Simulation summary

compound; symmetry; system; observed; method; result
rhombohedral Li3Ag3Sn2; R3m; -; -; r2SCAN; volume 17.8 Å³ per atom
rhombohedral ordered Hf0.5Zr0.5N; R-3m; -; -; r2SCAN; "shear modulus 161 GPa; Young's modulus 404 GPa"
orthorhombic HfCuAl; Amm2; (110) surface, slab: large; -; RPBE; adsorption energy of S by RPBE -2.92 eV
triclinic Bi16PdGe16Te47; P1; -; -; r2SCAN+rVV10; "density 6.52 g/cm³; energy above competing phases 23 meV/atom; cohesive energy 3.02 eV/atom"
monoclinic AgGa15Ge4Sb8Te4; Cm; (51-1) surface; -; r2SCAN+rVV10; surface energy 0.69 J/m²
Ba15PbO4F24; Cm; -; -; PBE0; "density 4.90 g/cm³; energy above competing phases 54 meV/atom"
monoclinic lanthanum niobate; -; -; volume 13.95 Å³/atom (diffraction); r2SCAN; volume 14.0 Å³ per atom
pseudobrookite-type cobalt dititanate; -; (100) surface; -; r2SCAN+U+rVV10; surface energy 1.14 J/m²
HgZn2S3; Imm2; -; -; r2SCAN+rVV10; volume 21.2 Å³ per atom
monoclinic Sc4TaN5; C2/m; (31-2) surface; -; r2SCAN+rVV10; surface energy 1.71 J/m²
triclinic Mn4Ru3Ga2; P-1; (010) surface; -; r2SCAN; surface energy 1.84 J/m²
orthorhombic CdBeS2; Pna21; -; -; the study of doping limits (r2SCAN, against HSE06's band edges); "n-type doping limit below the conduction-band bottom 0.45 eV; p-type doping limit above the valence-band top -0.09 eV"
cubic Hg27AsS26; F-43m; (311) surface; -; r2SCAN; surface energy 0.37 J/m²
triclinic Sr2NiTeO6; P-1; -; -; HSE06; net moment 0.00 μB per atom
tetragonal VNi2Pt; P4/mmm; -; -; r2SCAN; volume 12.3 Å³ per atom
tetragonal LaPdCuGa2; P4/nmm; -; -; PBEsol; energy of formation -0.64 eV per atom
Y2MgNi2; P4/mbm; -; -; r2SCAN; volume 20.2 Å³ per atom
monoclinic HfTa5C5; Cm; -; -; r2SCAN; "shear modulus 182 GPa; Young's modulus 446 GPa"
hexagonal BiPd2Te2; P63/mmc; -; -; r2SCAN; calculated band gap 0.00 eV
monoclinic Ag2HgGeTe2Se2; C2; neutral missing selenium atom, in the selenium-rich limit; -; r2SCAN+rVV10; defect formation energy 1.42 eV
Nd4As3S; I4/mmm; -; -; r2SCAN+rVV10; bulk modulus 82 GPa
Ca2Ag2Hg; C2/m; -; -; r2SCAN+rVV10; "shear modulus 16 GPa; Young's modulus 44 GPa"
rhombohedral Mg17Zn9MoO27; R3m; -; -; r2SCAN; bulk modulus 163 GPa
cubic ordered In0.75Al0.25As; P-43m; palladium incorporated on the aluminum sublattice; -; the study of a defect (r2SCAN+rVV10, against HSE06's band edges); defect's formation energy in mid-gap, under the growth that favours it 2.20 eV
hübnerite (manganese tungstate); -; transition: Néel; Curie-Weiss temperature -72.6 K (DC susceptibility Curie-Weiss fit); r2SCAN+rVV10 fit to orders; Curie-Weiss temperature by the fit to orders -135 K
orthorhombic Y3GaO; Cmcm; -; -; r2SCAN, with the LDA for the positron; positron lifetime in the perfect crystal 179.2 ps
tetragonal ScPd7Ge2; I4/mmm; -; -; r2SCAN; net moment 0.00 μB per atom
orthorhombic Ti4Zn3Al; Pmmm; -; -; r2SCAN+rVV10; "elongation of the equilibrium shape 1.12; flatness of the equilibrium shape 1.007; mean surface energy of the equilibrium shape 2.11 J/m²; formation energy of a 5 nm particle -0.053 eV per atom; sphericity of the equilibrium shape 0.94"
Cs2HfS3; Cmcm; -; -; HSE06; calculated band gap 2.98 eV
monoclinic Cu7Al3; C2/m; -; -; r2SCAN; "density 7.13 g/cm³; energy above competing phases 25 meV/atom; cohesive energy 4.00 eV/atom; states at Fermi level 0.25 per eV per atom"
cubic SrTiO3; Pm-3m; V on Ti's site; -; the study of a defect (r2SCAN, against HSE06's band edges); defect's formation energy in mid-gap, under the growth that favours it -0.49 eV
monoclinic Ag2CdSiTe2Se2; C2; -; -; r2SCAN+rVV10; bulk modulus 45 GPa